{"formula": "orthorhombic Co2GaAl4", "sg": "No. 63", "xc": "DFT-r2SCAN", "V/N [A^3/atom]": 13.5}
{"formula": "tetragonal KFeF4 (potassium tetrafluoroferrate(III))", "sg": "No. 88", "xc": "r2SCAN+U", "V/N [A^3/atom]": 15.7, "expt.": "KFeF4 (Pmn21): volume = 15.11 Å³/atom (diffraction)"}
{"formula": "triclinic MnS4", "sg": "No. 1", "xc": "DFT-PBE", "V/N [A^3/atom]": 28.3}
{"formula": "orthorhombic CsSrTaO4", "sg": "No. 63", "xc": "DFT-HSE06", "V/N [A^3/atom]": 16.5}
{"formula": "hexagonal BaInGa", "sg": "No. 194", "xc": "DFT-r2SCAN", "V/N [A^3/atom]": 32.6}
{"formula": "monoclinic AgBi2Se3Cl", "sg": "No. 11", "xc": "DFT-PBE", "V/N [A^3/atom]": 26.6, "expt.": "volume = 25.25 Å³/atom (diffraction)"}
{"formula": "Rb6Fe2Ge5As7", "sg": "Cm", "xc": "DFT-r2SCAN", "V/N [A^3/atom]": 27.7}
{"formula": "monoclinic LuTiTaO6", "sg": "No. 4", "xc": "DFT-PBE", "V/N [A^3/atom]": 11.9}
{"formula": "tetragonal Nb2Rh2GaSb", "sg": "No. 122", "xc": "DFT-r2SCAN", "V/N [A^3/atom]": 18.6}
{"formula": "rhombohedral ErPt2Al", "sg": "No. 166", "xc": "DFT-PBE", "V/N [A^3/atom]": 17.9}
{"formula": "trigonal In2SbPo2", "sg": "No. 164", "xc": "r2SCAN+rVV10", "V/N [A^3/atom]": 37.4}
{"formula": "cubic perovskite lead metagermanate", "xc": "DFT-HSE06", "V/N [A^3/atom]": 11.3, "expt.": "PbGeO3 (R-3): volume = 17.08 Å³/atom (293 K, diffraction)"}